First-principles data

| compound | symmetry | system | observed | theory | remark | calculated electronic band gap [eV] |
|---|---|---|---|---|---|---|
| Ga3Ni5 | Cmmm | uniaxial ε_[100] = +3%, ε_⊥ = 0 | - | WC | - | 0.00 |
| GaB3N2As2 | P3m1 | in the unit cell of GaB3N2P2 | - | DFT-LDA | doubtful: the gap is so narrow that the bands may be crossed or inverted | 0.07 |
| In2Ir | Fddd | +1.6% (010) biaxial strain | - | GGA-PBE | - | 0.00 |
| germanium monosulfide (GeS) | R3m | +0.75% (0001) biaxial strain | unstrained GeS (Pnma): band gap = 1.59 eV (single crystal, room-temperature absorption) | AM05 | - | 0.29 |
| manganese(II) pyrophosphate (Mn2P2O7) | C2/m | C2 starting geometry | - | DFT-LDA | not the ground state | 1.20 |
| Al2GaInO6 | R3 | uniaxial [0001] strain of +0.8% | - | HSE06@PBE | - | 4.57 |
| GaInAsSb | Cm | +2% (010) biaxial strain | - | GGA-PBEsol | - | 0.00 |
| Sc2YN3 | P4/mmm | - | - | HSE | - | 0.97 |
| Cd4S3Se | P3m1 | - | - | r²SCANh | - | 1.70 |
| Al3B3N5P | P3m1 | - | - | GGA-PBE | - | 1.18 |
| 10H-silicon carbide | P3m1 | uniaxial [0001] strain of +1% | unstrained SiC (4H, P63mc): band gap = 3.3 eV (indirect) | rev-vdW-DF2 | - | 2.07 |
| tungsten disulfide (WS2) | P63/mmc | uniaxial ε_[1-100] = +4.5%, ε_⊥ = 0 | unstrained WS2 (P63/mmc): band gap = 1.35 eV (indirect) | HSE | - | 1.24 |
| Fe3Pt4Ni5 | Pmmm | +1.2% uniaxial strain along [001] | - | GGA-PBEsol | - | 0.00 |
| AlBNSb | R3m | - | - | GGA-PBE | - | 0.00 |
| scandium(III) selenide (Sc2Se3) | Pnma | +2% (100) biaxial strain | unstrained Sc2Se3 (Fddd): band gap = 2.13 eV | BLYP | - | 0.39 |
| Li8GeO6 | R-3 | - | - | PBE0@PBE | - | 6.71 |
| CuIr | P-6m2 | +0.75% (0001) biaxial strain | - | GGA-PBEsol | - | 0.00 |
| SnAg2BaS4 | I222 | - | optical gap = 1.77 eV (at room temperature, by diffuse reflectance, on a polycrystalline sample) | GLLB-SC | - | 1.45 |
| WSnO5 | I4mm | - | - | r²SCAN+D3(BJ) | - | 2.67 |
| MgZn3O4 | P3m1 | -1% biaxial strain in the (11-20) plane | Mg0.25Zn0.75O (alloy, wurtzite, P63mc): band gap = 3.8 eV (film, 300 K, optical absorption) | GGA-PBEsol | - | 1.10 |
| rhombohedral molybdenum disulphide | - | - | - | GW (G0W0@PBE) | - | 1.14 |
| TiNb5 | P2/m | on the lattice of ZrNb5 | - | r²SCAN | - | 0.00 |
| NiPdSi2 | Pmc21 | in the unit cell of CoNiSi2 | - | GGA-PBE | - | 0.00 |
| Al3Ga3In2N8 | Pm | +0.5% (100) biaxial strain | - | PBE0@PBE | - | 3.31 |